With HSE06, we obtain for K2CuTaSe4 (P-42m) a formation energy of -1.0 eV/atom. Calculations on KMn$_2$P$_2$ (I4/mmm, #139) with HSE06 yield a formation energy of -0.6 eV/atom. Calculations on AgIn$_2$S$_3$I (Cm, #8) with r2SCAN yield a formation energy of -0.6 eV/atom. Calculations on BiThTe$_2$ (C2/m, #12) with r²SCAN+rVV10 yield a formation energy of -0.9 eV/atom. With r2SCAN, we obtain for marcasite-type RuSb$_2$ (Pnnm, #58) a formation energy of -0.3 eV/atom. Experiment gives it a formation enthalpy of -50.39 kJ/mol (powder, high-temperature direct synthesis calorimetry). Calculations on Li$_3$MgTaO$_5$ (P$\bar{1}$, #2) with r2SCAN yield a formation energy of -2.8 eV/atom. Calculations on Li$_2$ScIn (P6$_3$/mmc, #194) with r2SCAN yield a formation energy of -0.3 eV/atom. Calculations on O1-NiO2 (P-3m1) with r2SCAN yield a formation energy of -0.9 eV/atom. With r2SCAN, we obtain for Cs$_2$PdC$_2$ (P$\bar{3}$m1, #164) a formation energy of -0.1 eV/atom. Calculations on Te$_2$O$_2$F$_4$ (P2$_1$/c, #14) with r²SCAN+rVV10 yield a formation energy of -1.8 eV/atom. With r²SCAN+rVV10, we obtain for NaMnGe2O6 (C2/c) a formation energy of -2.0 eV/atom. Calculations on NaSnF$_3$ (R3m, #160) with r2SCAN yield a formation energy of -2.6 eV/atom. Calculations on Mg2ZnN2 (P21/m) with r²SCANh yield a formation energy of -0.6 eV/atom. Calculations on LaEu2Pd4As4 (Pmmm) with r2SCAN yield a formation energy of -1.1 eV/atom. With r²SCAN+rVV10, we obtain for Hf$_8$B$_3$Te$_6$ (R$\bar{3}$m, #166) a formation energy of -0.9 eV/atom. With r²SCAN+rVV10, we obtain for Li2Pt(OH)6 (P-3) a formation energy of -1.3 eV/atom. Calculations on La$_2$Ir$_5$B$_4$ (Fmmm, #69) with r2SCAN yield a formation energy of -0.8 eV/atom. Calculations on KTcTlH$_9$ (P3m1, #156) with r2SCAN yield a formation energy of -0.1 eV/atom. With r²SCAN+D4, we obtain for Bi$_2$Ge$_2$Te$_5$ (P3m1, #156) a formation energy of -0.1 eV/atom. Measurements on Bi2Ge2Te5 (P-3m1) find a formation enthalpy of -210 kJ/mol (powder, 298 K, EMF of concentration cells). Calculations on LiMgVF$_7$ (C2, #5) with r²SCAN+U yield a formation energy of -3.3 eV/atom. Calculations on Rh$_2$TiSn (I4/mmm, #139) with r2SCAN yield a formation energy of -0.8 eV/atom. Calculations on MnHAsO$_3$ (C2/m, #12) with r²SCAN+U yield a formation energy of -1.5 eV/atom. Calculations on Mg$_4$Ni$_2$U$_2$O$_{11}$ (P4/mmm, #123) with r²SCAN+U yield a formation energy of -2.8 eV/atom. Calculations on CrMoO$_3$F$_3$ (R3, #146) with r²SCAN+U yield a formation energy of -2.5 eV/atom.